With r2SCAN+SOC, we obtain for Cd2SnSiP4 (I-42m, No. 121) (remark: doubtful) an average electron effective mass of 0.11 m_e.

With HSE06, we obtain for BaAu5 (P6/mmm, No. 191) a computed E_g of 0.00 eV. When it is measured, the band gap is 0 eV (a metal, no gap).

With HSE03, we obtain for MnNi7 (Fm-3m, No. 225) a computed E_g of 0.00 eV.

Calculations on CoGe (cobalt monogermanide) (Pnma, No. 62) with r2SCAN+rVV10+SOC yield a computed E_g of 0.00 eV. When CoGe (P213) is measured, the band gap is 0 eV (metallic, no gap).

Calculations on Sr3TiAl2O9 (P-3m1, No. 164) (+0.5% biaxial strain in the (0001) plane) with vdW-DF-cx yield an average DOS within approximately ±0.4 eV of the Fermi level of 0.564 states/eV per atom.

With PET-MAD-S 1.6 (machine-learned potential), we obtain for Cs2SrSn2Se3S (Cm, No. 8) a mean atomic volume of 34.8 Å³ per atom.

With r2SCAN, we obtain for LaPdAg2 (R3m, No. 160) (remark: without LO-TO splitting) a highest Γ-point phonon frequency of 168 cm⁻¹.

With vdW-DF3-opt1, we obtain for V2Te (P4/nmm, No. 129) an average DOS within approximately ±0.2 eV of the Fermi level of 0.851 states/eV per atom.

With r2SCAN, we obtain for Tl5P3S3 (Pmm2, No. 25) a mean atomic volume of 28.7 Å³ per atom.

With PBEsol, we obtain for Zn2TiO4 (zinc orthotitanate) (Fd-3m, No. 227) a mean atomic volume of 10.7 Å³ per atom. As measured, Zn2TiO4 (P4322) has a volume of 10.81 Å³/atom (diffraction).

With r2SCAN, we obtain for CdCN2 (R-3m) a mean atomic volume of 13.3 Å³ per atom. Experimentally, CdCN2 (R-3m) has a volume of 13.10 Å³/atom (diffraction).

Calculations on Na3ZnF6 (R3, No. 146) (on the lattice of Na3HgF6) with r2SCAN yield a lowest zone-centre optic mode frequency (negative when imaginary) of 106.3 cm⁻¹.